DFT results

Calculations on FeB-type TiB (+3% biaxial strain in the (100) plane) with GGA-PBE yield an atomic volume of 11.1 Å³ per atom. In experiments on unstrained TiB (Pnma), the volume is 10.67 Å³/atom (diffraction).

Calculations on Ru2Co2CuAl3 (P2/m, #10) (+3% biaxial strain in the (001) plane) with GGA-PBE yield an average DOS within approximately ±0.2 eV of the Fermi level of 1.039 states/eV per atom, a strain-induced change in total energy of 17.55 meV atom⁻¹ and a mean in-plane stress (negative in compression) of 7.294 GPa.

With GGA-PBE, we obtain for InGaAlP3 (P3m1, #156) a computed minimum direct band gap of 1.204 eV.

With GGA-PBEsol, we obtain for BiFeO3 (R3c, #161) (spins alternating (0001) planes) an atomic volume of 12.1 Å³ per atom. In the lab, BiFeO3 (R3c) shows a volume of 12.40 Å³/atom (10 K, diffraction).

With GGA-PBEsol, we obtain for Ta3WMo3 (R3m) a computed bandgap energy of 0.00 eV.

With HSEsol, we obtain for Zn3Se2Te (P-3m1, #164) a computed bandgap energy of 0.00 eV.

With DFT-LDA, we obtain for RuNiGe2 (Pmc21, #26) a formation energy of -0.34 eV/atom.

With r²SCAN, we obtain for TiMoN2 (P-6) (+1% uniaxial strain along [11-20]) a mean transverse strain ε_trans of -0.294 %.